First-principles data

r2SCAN0 run on gold niobium telluride Au3NbTe4 (space group P-43m), under biaxial strain of -2% in the (110) plane finished: calculated minimum direct energy gap = 2.503 eV
r²SCAN run on cesium silver rhodium chloride Cs2AgRhCl6 (space group P-3m1) finished: D_calc = 3.878 g/cc, mean distance to the closest neighbouring atom = 2.658 Å, unit-cell edge length a = 7.215 Å, unit-cell parameter c = 6.547 Å, avg. NN distance at the Ag site (6 neighbors) = 2.731 Å
WC run on CaHgO2 (space group R-3m) finished: calculated minimum direct energy gap = 2.751 eV
SevenNet-0 (machine-learned potential) run on RbCs2TeF (space group P4/mmm) finished: formation energy from the elements = -1.63 eV atom⁻¹
PBEsol run on nickel silicide NiSi (space group Pmmn) finished: mean atomic volume = 11.2 A^3/atom [measured: NiSi (Pnma): volume = 12.09 Å³/atom (diffraction)]
rSCAN run on B1 InN, under biaxial strain of -0.8% in the (110) plane finished: mean atomic volume = 12.5 A^3/atom [measured: unstrained InN (P63mc): volume = 15.39 Å³/atom (diffraction)]
r²SCAN run on beryllium mercury magnesium telluride BeHgMg2Te4 (space group R3m) finished: reciprocal of the direction-averaged inverse hole effective mass = 0.281 m₀
r²SCAN run on FeCr2S4 (space group C2/m), -2.4% biaxial strain in the (001) plane finished: lowest ω_opt(Γ) (< 0 if imaginary) = 144.7 cm-1